Q: What does EAM (force field) give for TiCoAl in #107 (-0.5% uniaxial strain along [001]) (remark: doubtful: it relaxed to a cell whose proportions differ from the given one's by over 8%)?
A: The average volume per atom is 15 Å3/atom.

Q: What does DFT (r2SCAN) give for FrRbLuInI6 in F-43m?
A: The average volume per atom is 49 Å3/atom.

Task: estimate the PET-OMat-S (machine-learned potential) result for SrCa₂As₂ in #164.
Answer: average volume per atom 31 Å3/atom

Task: estimate the OFR2 result for Au5Ni in P4/mmm.
Answer: average volume per atom 16 Å3/atom

Task: estimate the hybrid DFT (HSE06) result for CaO (at 4 GPa).
Answer: average volume per atom 13 Å3/atom
Measurements on CaO (Fm-3m) at ambient pressure find a volume of 13.91 Å³/atom (diffraction).

Q: What does DFT-PBEsol give for Cd₃SeTe₂ in #115?
A: The average volume per atom is 32 Å3/atom.

Task: estimate the DFT (r2SCAN) result for Ca₂N₂F in #15.
Answer: average volume per atom 15 Å3/atom

Q: What does r2SCAN+D3(BJ)-ATM give for V2GaN in P63/mmc?
A: The average volume per atom is 11 Å3/atom.

Q: What does rVV10 give for W₃MoS₅Se₃ in #156 (+0.8% uniaxial strain along [11-20])?
A: The average volume per atom is 20 Å3/atom.

Q: What does DFT (r2SCAN) give for InGa₄Al₂P₇ in #160?
A: The average volume per atom is 21 Å3/atom.

Q: What does PET-OMat-S (machine-learned potential) give for CoCu4In in F-43m (remark: not the ground state)?
A: The average volume per atom is 13 Å3/atom.

Task: estimate the SevenNet-l3i5 (machine-learned potential) result for Zr4C3N in Pm-3m.
Answer: average volume per atom 13 Å3/atom

Task: estimate the r2SCAN+rVV10 result for Na2CaSnCl6 in R3.
Answer: average volume per atom 26 Å3/atom

Task: estimate the MACE-MPA-0 (machine-learned potential) result for HfIn3N4 in Pm-3m (-0.8% biaxial strain in the (110) plane).
Answer: average volume per atom 13 Å3/atom

Task: estimate the DFT-PBEsol result for NiAl₃ in #12.
Answer: average volume per atom 14 Å3/atom

Q: What does SOGGA give for DyYV₂O₈ in #119?
A: The average volume per atom is 13 Å3/atom.

Q: What does DFT (r2SCAN) give for BaMnSb in #129 (remark: not the ground state)?
A: The average volume per atom is 30 Å3/atom.

Task: estimate the DFT-PBEsol result for YLuNb2O8 in I-4.
Answer: average volume per atom 12 Å3/atom

Task: estimate the r2SCAN+D3(BJ)-ATM result for CdVO₃ in #63.
Answer: average volume per atom 16 Å3/atom
When CdVO3 (Pnma) is measured, the volume is 13.39 Å³/atom (diffraction).

Q: What does PET-OMat-S (machine-learned potential) give for CoIn₂ in #123?
A: The average volume per atom is 20 Å3/atom.
As measured, CoIn2 (Fddd) has a volume of 18.46 Å³/atom (diffraction).

Q: What does MEAM (force field) give for MoPt in #51 (-2.4% biaxial strain in the (010) plane)?
A: The average volume per atom is 14 Å3/atom.

Task: estimate the MS2 result for MgCu₂GeTe₄ in #121 (at 8 GPa).
Answer: average volume per atom 25 Å3/atom

Task: estimate the WC result for Ni2GaAl in P63/mmc.
Answer: average volume per atom 13 Å3/atom

Task: estimate the DFT (LDA) result for As₂OSeS in #1 (remark: doubtful: it relaxed to a cell whose proportions differ from the given one's by over 8%).
Answer: average volume per atom 19 Å3/atom